Compound; Symmetry; Theory; Mean atomic volume [Å3/atom]; observed
wurtzite MgS; P63mc; SCAN; 22; MgS (Fm-3m): volume 17.61 Å³/atom (diffraction)